compound & symmetry & experimental value & theory & V/N [Å^3/atom] \\
\hline
Hf2ZrC3 & P-3m1 & - & SevenNet-0 (machine-learned potential) & 12.8 \\
SnGe2S3Se3 & P31m & - & PET-MAD-S 1.6+D3(BJ) (machine-learned potential) & 22.3 \\
Si4Ge3C & P-43m & - & r2SCAN & 18.0 \\
Ta2NbSb & Ama2 & - & MACE-MPA-0 (machine-learned potential) & 18.6 \\
rhombohedral Bi & R-3m & volume 35.07 Å³/atom (78 K, diffraction) & SevenNet-0 (machine-learned potential) & 35.9 \\
ordered Zn0.5Cd0.5S0.5Se0.375Te0.125 & Pm & - & PET-OMAD-S (machine-learned potential) & 24.1 \\
TiNb2N3 & Cmcm & - & r2SCAN & 10.3 \\
CuAgIn2S4 & Ama2 & - & SevenNet-0+D3(BJ) (machine-learned potential) & 22.6 \\
ordered W0.5Mo0.5N & P3m1 & - & PET-MAD-S 1.6 (machine-learned potential) & 11.8 \\
CdInS2Br & C2/m & - & PET-MAD-S 1.6 (machine-learned potential) & 24.3 \\
LiMg7 & P-6m2 & - & MEAM (force field) & 22.6 \\
HfSi & P6_3/mmc & HfSi (Pnma): volume 16.97 Å³/atom (diffraction) & PBE & 20.2 \\